Simulation summary

GeSi2N4 (Pm), -0.8% biaxial strain in the (100) plane; GFN1-xTB (tight binding) (remark: doubtful); electron effective mass 1.26 m₀
monoclinic CoCuTe4 (No. 14), +3% biaxial (001) strain at constant perpendicular cell length; LDA; computed energy gap 0.00 eV
W2MoO9 (Cmmm), +0.8% biaxial strain in the (100) plane; LDA (remark: doubtful: the gap is so narrow that the bands may be crossed or inverted); computed energy gap 0.05 eV
orthorhombic ordered CsAuBr2.5Cl0.5 (No. 42), (001) plane strained biaxially by +1.5%; PBE; atomic volume 37.4 Å³ per atom
rhombohedral ordered FeGe0.25Si0.75 (No. 146), (0001) plane strained biaxially by +2%; PBEsol; lattice constant a 6.403 Å; lattice parameter c 7.664 Å; volumetric mass density 6.961 g/cm^3; mean NN distance 2.294 Å; minimum first-shell distance around Ge 2.296 Å; maximum first-shell Ge–neighbour separation r_max 2.816 Å
cubic ordered HgSe0.25Te0.75 (No. 215), uniaxial ε_[111] = -3.6%, ε⊥ = 0; PBE+D3; ΔE vs. the undeformed cell 4.671 meV per atom; uniaxial stress (+ tensile, − compressive) -1.272 GPa
TiNb2TaSi4 (Pmm2); PBEsol; E_f -0.44 eV atom⁻¹
hexagonal CoIn3 (No. 194); PBEsol; volumetric mass density 7.283 g/cm^3; mean NN distance 2.566 Å; lattice constant a 8.602 Å; lattice parameter c 2.871 Å; average nearest-neighbor distance at the 8-coordinate Co site 2.642 Å
L12 NbCo3 (Pm-3m), -3% biaxial strain in the (001) plane; PBE; near-Fermi-level density of states (DOS, window half-width ≈ 0.2 eV) 1.052 states/eV per atom; ⟨vF⟩ 2.532 10⁵ m/s; ΔE vs. the undeformed cell 28.20 meV per atom; average in-plane stress (tensile positive) -12.82 GPa
trigonal MgO3Zn2 (No. 156); PBEsol (remark: without LO-TO splitting); highest Γ-point phonon frequency 582 1/cm
KTlI2 (P-3m1); LDA; directionally averaged hole effective mass (harmonic mean) 0.823 m₀; GH 6.53 GPa; Young's modulus (Voigt–Reuss–Hill average) 17.56 GPa; second-order elastic constant C11 22.30 GPa; second-order elastic constant C12 16.07 GPa
orthorhombic O6Pb3S (No. 63); rVV10; atomic volume 18.3 Å³ per atom; vs measured: O6Pb3S (P21/m): volume 16.23 Å³/atom (diffraction)